Simulation summary

crystal & symmetry & system & method & remark & result & lab value \\
\hline
NbInO4 & Cmcm & - & r2SCAN+D3(BJ) & without LO-TO splitting & top optical phonon 903 cm-1 & NbInO4 (P2/c): highest zone-centre phonon 817 cm⁻¹ (powder, Raman spectroscopy) \\
In3PAsSb & Cm & - & DFT-LDA & - & volume 28.7 Å³/atom & - \\
AuVHf2 & P4/mmm & - & rSCAN & doubtful: the average over energy may be far from the value at the Fermi level itself, and can even change the other way & density of states within about 0.2 eV of the Fermi level 1.021 states/eV per atom & - \\
Cd2HgZnSe3S & Pmm2 & +1.2% biaxial strain in the (001) plane & HSE & - & volume 26.8 Å³/atom & - \\
AlAsO4 & Cmmm & - & r²SCAN & - & bulk modulus 242 GPa & AlAsO4 (low-quartz type, P3121): bulk modulus 36 GPa (single crystal, single-crystal X-ray diffraction in diamond-anvil cell) \\
W5V3 & Im-3m & - & r2SCAN+rVV10 & - & energy of formation -0.09 eV/atom & - \\
Mo2BSn & P63/mmc & - & r²SCAN & - & energy of formation -0.10 eV/atom & - \\
Li3ClIBr & Cc & - & r2SCAN+SOC & - & energy of mixing from Li3ClI2 and Li3ClBr2 in the Imm2 structure 3.485 meV/atom & - \\
Ir2LaB2N & I4/mmm & +1.6% strain along the [001] axis, no transverse cell relaxation & HSE03 & - & density of states within about 0.2 eV of the Fermi level 0.120 states/eV per atom; energy relative to the unstrained cell 3.656 meV/atom; uniaxial stress, positive in tension 5.829 GPa & - \\
Ga5As4Sb & R3m & - & GGA-PBEsol & without LO-TO splitting & top optical phonon 262 cm-1 & - \\
AlGa2ScN4 & Cmmm & (010)-plane biaxial strain: +1% & TPSS & - & energy relative to the unstrained cell 1.858 meV/atom; mean in-plane stress, positive in tension 3.268 GPa & - \\
NiV & P21/m & +1.6% strain along the [010] axis, no transverse cell relaxation & HSE & - & calculated band gap 0.00 eV & - \\
Li4SnSiS6 & Cm & - & SevenNet-0+D3(BJ) (machine-learned potential) & - & lowest optical phonon at the zone centre (negative if imaginary) 61.70 cm⁻¹ & - \\
ZnLaCaSbO6 & Cm & - & HSE & doubtful & hole mass (harmonic mean over directions) 0.937 m_e & - \\
ZrTiMo & I4mm & - & GGA-PBEsol & without LO-TO splitting & top optical phonon 243 cm-1 & - \\
A15 Ta3Si & Pm-3n & - & AM05 & - & density of states within about 0.4 eV of the Fermi level 0.916 states/eV per atom & - \\
tetragonal PbO & - & - & r2SCAN+rVV10 & - & calculated band gap 1.48 eV & band gap 1.9 eV (litharge (α, tetragonal)) \\
AlGa2PSb2 & Imm2 & - & r²SCAN & doubtful & mean electron mass 0.08 m_e & - \\
Cu2MgBaSi2 & P-3m1 & - & GGA-PBEsol & - & bulk modulus 74 GPa & - \\
SrMg2As2 & I4/mmm & - & GGA-PBEsol & - & volume 23.8 Å³/atom & - \\
Mo5W3 & P-4m2 & - & AM05 & doubtful: the average over energy may be far from the value at the Fermi level itself, and can even change the other way & density of states within about 0.2 eV of the Fermi level 0.568 states/eV per atom & - \\
Ca4GeAs & P4/mmm & - & PET-OMat-S (machine-learned potential) & - & volume 30.0 Å³/atom & - \\
Hg4ZnS5 & I-4m2 & - & r2SCAN+rVV10 & - & energy of formation -0.40 eV/atom & - \\
YGa3N4 & I-42m & - & SevenNet-l3i5 (machine-learned potential) & - & volume 13.3 Å³/atom & - \\